First-principles data

| crystal | space group | system | functional | result | lab value |
|---|---|---|---|---|---|
| BaSrSi3O8 | #14 | - | DFT-r2SCAN | mass per unit volume 3.66 g/cm³; energy relative to the most stable decomposition products 50 meV atom⁻¹; crystal binding energy relative to isolated atoms 6.28 eV/atom | - |
| ilmenite-type ZnSiO3 | - | - | DFT-r2SCAN | volume per atom 9.0 A^3/atom | ZnSiO3 (C2/c): volume = 11.05 Å³/atom (diffraction) |
| Ti3W2N6 | #166 | - | DFT-r2SCAN | net spin moment 0.00 μB per atom | - |
| Cu3P | #220 | - | DFT-r2SCAN | volume per atom 12.7 A^3/atom | Cu3P (P63cm): volume = 12.61 Å³/atom (diffraction) |
| PbY6Ge2S14 | P3 | - | DFT-HSE06 | theoretical band-gap energy 2.11 eV | - |
| Ti4Pd20AgAu11In4 | #10 | - | DFT-r2SCAN | G-modulus 45 GPa; Young modulus 123 GPa | - |
| AlGeTaO6 | #60 | - | DFT-HSE06 | theoretical band-gap energy 4.71 eV | - |
| Mg4PI5 | #11 | - | DFT-r2SCAN | enthalpy of formation -1.08 eV/atom | - |
| Cu12Sb3AsS16 (201) | #38 | - | DFT-r2SCAN | surface energy 0.33 J/m^2 | - |
| Pb2ZnSi2O7 | C2/c | - | DFT-r2SCAN | net spin moment 0.00 μB per atom | - |
| TiV2MoO10 | #4 | - | r2SCAN+U | G-modulus 38 GPa; Young modulus 86 GPa | - |
| Cu2Ti4O9 | C2/m | - | DFT-HSE06 | theoretical band-gap energy 2.26 eV | - |
| K2InCr2HfSe8 | C2/m | (001) surface, slab: large | DFT-r2SCAN | E_ads(O) from r2SCAN 1.54 eV; r2SCAN-calculated adsorption energy E_ads for H2O -0.73 eV; r²SCAN adsorption energy difference ΔE_O − ΔE_H2O 2.27 eV | - |
| Fe4Pt5 | #139 | - | DFT-r2SCAN | G-modulus 44 GPa; Young modulus 123 GPa | - |
| GaAl3As2P2 | C2 | - | DFT-HSE06 | enthalpy of formation -0.62 eV/atom | - |
| HfRuTe | #216 | - | r2SCAN+rVV10 | mass per unit volume 11.12 g/cm³; energy relative to the most stable decomposition products 57 meV atom⁻¹; crystal binding energy relative to isolated atoms 6.02 eV/atom | - |